DFT results

We ran DFT-HSE06 on Cu3 K1 S2 (No. 164) and found that its calculated smallest valence-to-conduction band separation at the same k-point is 2.58 eV. As measured, Cu3 K1 S2 (C2/m) has a band gap of 1.46 eV (powder, UV-vis absorption).

We ran r2SCAN+rVV10 on La4Be5B11O27F (P1) and found that its elastic shear modulus is 121 GPa and its E-modulus is 296 GPa.

When Al1 Ru4 Si1 Ta1 Ti1 (No. 123) (temperature: 300) is calculated with Boltzmann equation in r2SCAN (remark: without scattering by electrons), the lattice thermal conductivity (κxx + κyy + κzz)/3 at 300 K in r2SCAN is 18.9 W m-1 K-1, the 300 K lattice thermal conductivity (LTC) in the lowest-κ direction from r2SCAN Boltzmann transport calculations is 16.83 W m-1 K-1 and the anisotropy factor κ_lat(max)/κ_lat(min) at T = 300 K from the BTE with the r2SCAN meta-GGA is 1.18.

We ran DFT-r2SCAN on Ag1 Al4 Zn1 (No. 194) and found that its ratio of the second-largest to the largest principal plasma energy is 0.90, its solar-weighted absorptance of a planar surface is 15 %, its visible light transmittance of a film 10 nm thick is 10 %, its −ε′/ε″ (633 nm) is 1.47, its 633 nm reflectivity is 84 % and its polarization contrast in reflectance at 633 nm is 15 points.

When Ti4AlC3 (P63/mmc) is calculated with DFT-PBEsol, the resistivity of a square wire of width 8 nm at 300 K is 28.2 μΩ·cm.

We ran vdW-DF3-opt2 on As1 Ga1 Se1 Si1 (No. 160) and found that its heat of formation is -0.29 eV atom⁻¹.

When half-Heusler LiAlGe (temperature: 300) is calculated with Boltzmann equation in the hybrid HSE06, the mean phonon thermal conductivity at 300 K from Boltzmann transport with the HSE06 hybrid functional is 17.51 W m-1 K-1, the HSE06-BTE phonon thermal conductivity at 300 K, minimised over all directions is 17.51 W m-1 K-1, the ratio of maximum to minimum directional lattice thermal conductivity at 300 K from the Boltzmann transport equation with HSE06 is 1.00, the mean relative phonon linewidth at 300 K (HSE06) is 0.9 % and the coherence fraction κC/κL at 300 K (HSE06, BTE) is 0.98 %.

When LuSc7O4 (R3m) is calculated with DFT-r2SCAN, the compression modulus is 107 GPa.

We ran DFT-r2SCAN on Ga1 Li1 Mg1 (No. 129) and found that its theoretical density is 3.05 g cm⁻³, its energy relative to competing phases is 115 meV atom⁻¹, its cohesive energy is 2.20 eV atom⁻¹ and its N(EF) is 0.37 per eV per atom.

When Be7 N6 Si1 (No. 115) is calculated with DD-RSH-CAM, the calculated excess of the smallest direct bandgap over the fundamental bandgap at the DD-RSH-CAM level is 0.14 eV.

We ran DFT-r2SCAN on RbGdTi2O6 (Cmc21) and found that its volume per atom is 12.4 Å^3/atom.

We ran DFT-r2SCAN on HfNb5Mo6 (P4/mmm) and found that its α²F-weighted log-average phonon energy from r2SCAN is 15.8 meV, its r2SCAN London penetration depth λL in the clean limit is 45 nm, its r2SCAN superconducting coherence length in the clean limit is 105 nm, its superconducting gap variation over the Fermi surface (r2SCAN) is 80 % and its electron–phonon coupling constant times mean square phonon energy in r2SCAN is 238 meV².

When Ba1 Cu2 O4 (No. 62) (temperature: 300) is calculated with r2SCAN+U, the maximum directional κL at 300 K from the r2SCAN+U phonon Boltzmann transport equation is 21.46 W m-1 K-1, the average κL at 300 K without isotope scattering (r2SCAN+U, phonon BTE) is 9.07 W m-1 K-1, the r2SCAN+U BTE 4ph share of heat-carrying phonon scattering at T = 300 K is 10.9 %, the r2SCAN+U BTE phonon MFP at 50% thermal conductivity accumulation at 300 K is 11.9 nm, the κL along a at 300 K (BTE, r2SCAN+U) is 1.92 W m-1 K-1 and the lattice thermal conductivity along the b axis at 300 K (BTE, r2SCAN+U) is 21.46 W m-1 K-1.

When lanthanum(III) selenite (No. 2) is calculated with DFT-HSE06, the calculated smallest valence-to-conduction band separation at the same k-point is 5.52 eV.

We ran DFT-r2SCAN on C1 Si2 Ti6 (No. 189) and found that its elastic shear modulus is 120 GPa and its E-modulus is 292 GPa.

We ran Meep, on r2SCAN+rVV10 with the gap of HSE06 on Bi1 Ge1 O5 Sb1 (No. 9) and found that its extinction ratio of the wire-grid polariser at a wavelength of 193 nm is 37.1 dB and its wire-grid transmittance T at λ = 193 nm is 21 %.

We ran r2SCAN, of the electrons alone, at long wavelengths on gamma-Be2(BO3)F and found that its refractive index anisotropy (Δn) is 0.112 and its refractive index is 1.488.

We ran r2SCAN+rVV10 on Al1 As2 Be1 K1 (No. 119) and found that its compression modulus is 40 GPa.

We ran ensemble Monte Carlo (on r2SCAN's valleys corrected by HSE06) on Cd3 Ge1 Li2 S1 Se2 Te3 (No. 8) (remark: with couplings borrowed from higher states) and found that its drift velocity of electrons in an electric field of 100 kV/cm is 0.16 10⁷ cm/s.

When Bi1 Mg1 Na1 (No. 129) (temperature: 900, bands: hse06, carriers: holes, doping: 19) is calculated with AMSET without the carriers' screening of phonons (r2SCAN's bands fitted to HSE06's, with spin-orbit coupling), the hole mobility at 900 K (AMSET) is 14 cm²/Vs, the AMSET hole mobility along the second-best axis at 900 K is 18 cm²/Vs, the fraction of hole scattering due to polar phonons in the pure crystal at 900 K is 92 %, the hole POP scattering rate at 900 K (undoped crystal) is 227.2 per ps, the hole mobility at p = 10¹⁹ cm⁻³ and 900 K (AMSET) is 13 cm²/Vs and the AMSET electrical conductivity at 900 K for a hole concentration of 10¹⁹ cm⁻³ is 40 S/cm.

We ran r2SCAN+rVV10 on Ga4 P4 S1 Zn1 (No. 44) and found that its highest principal lattice thermal conductivity (LTC) at 300 K from an r2SCAN phonon BTE calculation is 39.87 W m-1 K-1.

When La2Gd2Cu2MnO10 (P21/c) is calculated with derived from displacements and Berry phases for the dielectric response (r2SCAN+U), the mean wavenumber of the polar vibrational modes is 197 cm^-1.

When Al1 K2 Na4 O3 (No. 2) is calculated with DFT-r2SCAN, the volume per atom is 30.7 Å^3/atom.

We ran DFT-r2SCAN on Cu3SiTe3 (P-31m) and found that its theoretical density is 6.07 g cm⁻³, its energy relative to competing phases is 115 meV atom⁻¹ and its cohesive energy is 3.32 eV atom⁻¹.

We ran DFT-r2SCAN on Ca3 Cu2 Mg2 Sb4 (No. 164) and found that its theoretical density is 4.64 g cm⁻³, its energy relative to competing phases is 13 meV atom⁻¹ and its cohesive energy is 3.34 eV atom⁻¹.

When Pt1 S1 Si1 (No. 160) is calculated with r2SCAN+D4, the compression modulus is 146 GPa.

When Er1 In1 Pd2 (No. 225) is calculated with r2SCAN+rVV10, the heat of formation is -0.92 eV atom⁻¹.

When a (001)-oriented surface of B2 F7 N1 O1 (No. 4) is calculated with r2SCAN+rVV10, the surface energy per unit area is 0.17 J/m².

When Nb2 O9 V4 (No. 158) is calculated with r2SCAN+U, the heat of formation is -2.60 eV atom⁻¹.

We ran DFT-r2SCAN on C2 Mg3 N10 Zr9 (No. 164) and found that its width of the photon-energy range with indefinite permittivity is 0.00 eV, its chroma √(a*² + b*²) is 33, its lightness L* is 41, its CIE a* is 30, its CIE b* is -12 and its minimum ħω_p over polarizations is 4.47 eV.

We ran r2SCAN+U on Ba3 Ni1 O4 (No. 47) and found that its net magnetization is 0.00 μB/atom.

We ran DFT-HSE06 on Ba2ZnN2 (I4/mmm) and found that its wavenumber of the most intense Raman band calculated with HSE06 is 647 cm^-1, its Raman scattering efficiency of the strongest peak above 50 cm⁻¹ (HSE06) is 1793.3 10⁻⁹ per cm and steradian, its total Raman scattering efficiency above 50 cm⁻¹ (HSE06, LO modes excluded) is 3541.6 10⁻⁹ per cm and steradian, its HSE06 area fraction of the strongest peak in the Raman spectrum is 51 % and its frequency of the highest optical mode at Γ calculated with the HSE06 hybrid functional, neglecting LO–TO splitting is 647 cm^-1.